{"formula": "Ti3O4", "sg": "I4/mmm", "xc": "HISS", "mean atomic volume [Å³ per atom]": 9.7}
{"formula": "orthorhombic Sr2SnO4", "sg": "Pbam", "xc": "HSE06", "calculated band gap [eV]": 4.14, "experiment": "Sr2SnO4 (Cmce): optical gap = 4.6 eV (roughly, at an unstated temperature, by optical absorption)"}
{"formula": "monoclinic CsBiN", "sg": "C2/m", "case": "(010) biaxial strain, ε = +1%", "xc": "HSE06", "remark": "doubtful: it relaxed to a cell whose proportions differ from the given one's by over 8%", "mean density of states in a window of roughly ±0.2 eV centred on E_F [states/eV per atom]": 0.487, "E_strained − E_unstrained [meV atom⁻¹]": 0.314, "average in-plane normal stress (+ tensile, − compressive) [GPa]": 0.105}
{"formula": "hexagonal ScVB4", "sg": "P6/mmm", "xc": "LAK", "formation energy [eV/atom]": -0.85}
{"formula": "monoclinic La2Zr2O7", "sg": "C2/m", "xc": "PET-OMAD-S (machine-learned potential)", "remark": "without LO-TO splitting", "highest optical phonon frequency at Γ [1/cm]": 752}
{"formula": "monoclinic BaSrRuCdO6", "sg": "Cm", "xc": "LAK", "calculated band gap [eV]": 0.00}
{"formula": "tetragonal K2Li2SeTe", "sg": "P4mm", "case": "+1.2% uniaxial deformation along [110]", "xc": "HISS", "remark": "without LO-TO splitting", "highest optical phonon frequency at Γ [1/cm]": 352}
{"formula": "AlB2-type MgB2", "sg": "P6/mmm", "xc": "RPA@r²SCAN", "formation energy [eV/atom]": -0.18, "experiment": "formation enthalpy = -55.66 kJ/mol (calorimetry)"}
{"formula": "rhombohedral ScLiO2", "sg": "R-3m", "xc": "HSE06", "calculated density [g/cm^3]": 2.787, "mean nearest-neighbour distance [Å]": 1.853, "lattice parameter a [Å]": 3.199, "lattice constant c [Å]": 16.92, "Li–neighbour distance averaged over the 2 closest atoms [Å]": 1.761}
{"formula": "Pd3PtGe4", "sg": "Pm", "xc": "PBEsol", "mean density of states in a window of roughly ±0.4 eV centred on E_F [states/eV per atom]": 0.278, "isotropic shear modulus μ (Hill approximation) [GPa]": 57.78, "Young's modulus (Voigt–Reuss–Hill average) [GPa]": 153.6, "maximum phonon frequency at Γ (simulation cell) [1/cm]": 243.6, "formation energy referenced to the Pnma phases of PtGe and PdGe [meV atom⁻¹]": -7.655, "Poisson's ratio ν_H in the Hill approximation": 0.329}
{"formula": "γ-H4NBr", "sg": "P4/nmm", "case": "+1.5% uniaxial strain along [100], other dimensions held", "xc": "HSE06+BSE", "E_B of the lowest-lying direct exciton [eV]": 0.583, "energy of the lowest optically active exciton [eV]": 5.016, "refractive index at λ = 589 nm from the Bethe–Salpeter equation": 1.858, "experiment": "unstrained H4NBr (cubic, Pm-3m): refractive index = 1.712 (at 589 nm, 298 K)"}
{"formula": "K2Ag2ZrSe4", "sg": "C2/m", "xc": "LDA", "mean atomic volume [Å³ per atom]": 23.3}
{"formula": "Cd2BeSSe2", "sg": "P3m1", "xc": "AM05", "directionally averaged hole effective mass (harmonic mean) [m_e]": 0.297}
{"formula": "monoclinic PbBrI", "sg": "P2_1/m", "case": "(100) biaxial strain, ε = +2%", "xc": "rVV10", "calculated band gap [eV]": 2.12}
{"formula": "orthorhombic SnGeSeTe", "sg": "Pmc2_1", "xc": "optB88-vdW", "lowest zone-center optical phonon frequency (negative if imaginary) [1/cm]": 22.48}
{"formula": "wurtzite BP", "sg": "P6_3mc", "case": "(11-20) biaxial strain, ε = +0.75%", "xc": "r2SCAN", "mean atomic volume [Å³ per atom]": 11.8, "experiment": "unstrained BP (F-43m): volume = 11.77 Å³/atom (diffraction)"}